Computed values

r2SCAN meta-GGA gives ordered Ga₀.₅Al₀.₅Sb (space group Pmn2₁, #31) a volume of 29.2 Å³/atom. r2SCAN meta-GGA gives ordered CsCaSb₀.₂₅P₀.₂₅As₀.₅ (space group I4mm, #107) a volume of 38.4 Å³/atom. HSE06 hybrid DFT gives SrSe₂ (space group C2/c, #15) a volume of 29.5 Å³/atom. PET-OMAD-S (machine-learned potential) gives Ti₃Cu (space group P4/mmm, #123) a volume of 15.2 Å³/atom. Experimentally, it has a volume of 15.53 Å³/atom (diffraction). BLYP predicts that FeAuNi (space group I4mm, #107) has a volume of 14.6 Å³/atom. PBEsol+U gives BeZn3S2TeSe (space group Amm2) a volume of 20.1 Å³/atom. MS1 predicts that AuIn₂ (space group Fm3̄m, #225) (+1.6% uniaxial strain along [111]) has a volume of 23.3 Å³/atom. Experiment gives unstrained AuIn2 (Fm-3m) a volume of 22.91 Å³/atom (diffraction). DFT (PBEsol) predicts that Rb₂H₂Te (space group C2/c, #15) (+1.6% biaxial strain in the (100) plane) has a volume of 30.2 Å³/atom. DFT (PBEsol) gives Mg₂CdS₂Se (space group Cmc2₁, #36) a volume of 24.3 Å³/atom. r2SCAN+D3(BJ) predicts that Te₄Sb₃AsCl₄ (space group Cm, #8) has a volume of 31.0 Å³/atom. DFT (PBEsol) gives ordered Mg₀.₅Hg₀.₅S₀.₅Se₀.₂₅Te₀.₂₅ (space group Cm, #8) a volume of 27.0 Å³/atom. vdW-DF-C09 gives Lu₂CuAu (space group Fm3̄m, #225) a volume of 19.8 Å³/atom. DFT (PBEsol) predicts that ordered ZnMnS₁.₅Te₀.₅ (space group Pm, #6) has a volume of 19.7 Å³/atom. MACE-MPA-0 (machine-learned potential) gives IrPt4 (space group I4/m) a volume of 15.3 Å³/atom. SevenNet-0 (machine-learned potential) predicts that SrRuP (space group P4/nmm, #129) (-1.6% biaxial strain in the (001) plane) has a volume of 24.8 Å³/atom. r2SCAN meta-GGA gives Y4AlGa3O12 (space group P-1) a volume of 10.8 Å³/atom. r2SCAN meta-GGA gives Fr₃CsBr₄I₄ (space group Amm2, #38) a volume of 51.5 Å³/atom. DFT (PBEsol) gives Mo (space group Im-3m) a volume of 15.3 Å³/atom. In the lab, Mo (Im-3m) shows a volume of 15.57 Å³/atom (diffraction). r2SCAN meta-GGA gives dimagnesium silicide (Mg₂Si) (space group P6̄2m, #189) a volume of 19.4 Å³/atom. Measurements on Mg2Si (Fm-3m) find a volume of 21.34 Å³/atom (diffraction). DFT (PBEsol) gives RbHgScF6 (space group P312) (-2.4% uniaxial strain along [11-20]) a volume of 19.1 Å³/atom. r2SCAN meta-GGA gives ordered Ga₀.₈Al₀.₂P₀.₂Sb₀.₈ (space group R3m, #160) a volume of 27.2 Å³/atom. PET-MAD-S 1.6+D3(BJ) (machine-learned potential) predicts that yttrium indate (YInO₃) (space group Pnma, #62) has a volume of 12.8 Å³/atom. Experiment gives YInO3 (P63cm) a volume of 13.86 Å³/atom (diffraction). PET-OMat-S (machine-learned potential) predicts that LiNbO3-type magnesium metasilicate (at 1.5 GPa) has a volume of 8.6 Å³/atom. In the lab, MgSiO3 (Pbca) at ambient pressure shows a volume of 10.41 Å³/atom (diffraction). HSE06 hybrid DFT gives LiAg₂NbSe₂S₂ (space group P2, #3) a volume of 29.4 Å³/atom.